Zr4Hf3TiGe4 (I-42m), on the lattice of Zr4TiNb3Ge4 by PBEsol+DMFT → largest long-lived d-shell local moment in the paramagnetic state 0.279 μ_B, max. instantaneous d moment 1.653 μ_B, QP mass enhancement 1.068
rock-salt InAs (Fm-3m), -4.5% uniaxial strain along [110] by HISS (remark: without LO-TO splitting) → highest Γ-point phonon frequency 126 cm-1; vs experimental value: unstrained InAs (F-43m): highest zone-centre phonon = 217 cm⁻¹ (at room temperature, by Raman scattering)
CaInCrF<sub>6</sub> (P312) by PBEsol (remark: doubtful) → c-axis lattice parameter 5.639 angstrom
InAl<sub>2</sub>NSb<sub>2</sub> (Cm) by PET-OMat-S (machine-learned potential) → E<sub>form</sub> -0.2 eV atom⁻¹
Ba4N2HBr (R-3m), +1.5% biaxial strain in the (0001) plane by r2SCAN → softest optical mode frequency at q = 0 (negative if unstable) 24.89 cm-1, one-third of the trace of the high-frequency dielectric tensor 5.386, n<sub>avg</sub> (long-wavelength limit, mean over directions) 2.321
NaAlMo2O8 (P-3m1) by LC-ωPBE → bulk modulus B<sub>0</sub> 54 GPa
AgTeO (P1), -1% (001) biaxial strain by r2SCAN → softest optical mode frequency at q = 0 (negative if unstable) 31.59 cm-1, one-third of the trace of the high-frequency dielectric tensor 8.379, n<sub>avg</sub> (long-wavelength limit, mean over directions) 2.895
AlB<sub>2</sub>AsPSb (Cm) by PET-OMat-S (machine-learned potential) → G<sub>Hill</sub> 62.15 GPa, Hill-averaged Young's modulus 152.6 GPa, ω<sub>max</sub>(Γ) of the simulation cell 680.8 cm-1, mixing energy relative to AlB<sub>2</sub>P<sub>2</sub>Sb and AlB<sub>2</sub>As<sub>2</sub>Sb in the P3m1 structure 0.718 meV per atom, VRH Poisson's ratio 0.227, Vickers hardness (empirical model) 9.385 GPa
ZnV<sub>4</sub>GaC<sub>2</sub> (P-6m2) by N12 → average DOS within approximately ±0.2 eV of the Fermi level 0.508 states/eV per atom
LiScNiSi (F-43m) by Hartree-Fock → G<sub>Hill</sub> 66.27 GPa, Hill-averaged Young's modulus 161.7 GPa, elastic tensor component C<sub>11</sub> 150.1 GPa, elastic tensor component C<sub>12</sub> 69.49 GPa, elastic tensor component C<sub>44</sub> 92.51 GPa, VRH Poisson's ratio 0.220
Cu3N (Pm-3m), +3% uniaxial strain along [111] by r2SCAN → computed E<sub>g</sub>^dir 0.574 eV; vs experimental value: Cu3N (Pm-3m): smallest direct gap = 1.77 eV (direct Tauc gap, N-rich film sputtered in N2+Ar at 3.5 Pa, surface oxidised, transmission)
RhAlBr6 (C2) by r2SCAN+D3(BJ) → softest optical mode frequency at q = 0 (negative if unstable) 75.76 cm-1
ZrPt2S2Te4 (P3m1) by optB88-vdW → mean atomic volume 25 Å3/atom
YRh<sub>4</sub>P<sub>3</sub> (P4/mmm) by PBEsol → mean atomic volume 15 Å3/atom
Hf2SSe3 (Pm) by r2SCAN → harmonic mean of the directional hole effective masses 0.291 m0
BaSrCa<sub>2</sub>O<sub>2</sub>S<sub>2</sub> (P3m1) by HSE06 → E<sub>form</sub> -2.4 eV atom⁻¹
CdGdPtGe2 (I-4m2) by PBEsol → transverse sound velocity v<sub>t</sub> of the polycrystalline aggregate 1.992 km s⁻¹, θ<sub>D</sub> from the mean sound velocity 248.5 K
Cu2AgSn2 (P-3m1) by optB88-vdW → mean atomic volume 21 Å3/atom
Al<sub>5</sub>P<sub>2</sub>AsN<sub>2</sub> (I-4m2) by PBEsol → static k value 13
WRu<sub>2</sub>Cu (Fm-3m) by HSE06 (remark: without LO-TO splitting) → highest Γ-point phonon frequency 227 cm-1
TaAgAl (Imma) by MACE-MPA-0 (machine-learned potential) → ω<sub>max</sub>(Γ) of the simulation cell 409.0 cm-1
RbCdP (P4/nmm) by HSE06 → computed bandgap energy 1.1 eV
Ba<sub>3</sub>Sr<sub>3</sub>SSe<sub>3</sub>Te<sub>2</sub> (Cm) by r2SCAN → E<sub>form</sub> -2.3 eV atom⁻¹
Ba<sub>2</sub>AlTaO<sub>6</sub> (P4/mmm) by vdW-DF-cx → computed E<sub>g</sub>^dir 1.284 eV
MgTiPt<sub>2</sub> (P4/mmm) by r2SCAN+D3(BJ)-ATM (remark: doubtful) → mean Fermi speed 5.609 10⁵ m/s
Mg<sub>2</sub>Ge<sub>2</sub>PBi<sub>3</sub> (C2), shear strain of +2.25% between the [001] and [010] directions by r2SCAN (remark: doubtful: the gap is so narrow that the bands may be crossed or inverted) → computed bandgap energy 0.0 eV
rhombohedral LaAlO3 (R-3c), +0.8% uniaxial strain along [0001] by PET-OMAD-S (machine-learned potential) → strain energy per atom 0.922 meV per atom, uniaxial normal stress (compression negative) 3.165 GPa
Cu6SnSb (Fm-3m) by TPSS → mean atomic volume 14 Å3/atom
Cs<sub>2</sub>Pt<sub>3</sub>Te<sub>4</sub> (Fmmm) by HSE06 → computed bandgap energy 1.7 eV
hexagonal ZnSe, shear strain of +3.6% between the [11-20] and [1-100] directions by HSE06 → computed E<sub>g</sub>^dir 2.381 eV; vs experimental value: ZnSe (P63mc): band gap = 2.87 eV (at 15 K, by transmission spectroscopy, on a single crystal)
ZrRhPdCu (Pmmm), on the lattice of ZrRhPdAu by PBEsol (remark: without LO-TO splitting) → highest Γ-point phonon frequency 184 cm-1
HfNb<sub>2</sub>Ti<sub>3</sub>N<sub>6</sub> (P312) by r2SCAN → phonon-limited in-plane resistivity ρ<sub>ab</sub> at 300 K 49.24 μΩ-cm, ρ<sub>ph</sub>(300 K) along c 39.28 μΩ-cm, electron-phonon mass enhancement parameter λ 0.663, electronic mean free path at T = 300 K 2.659 nm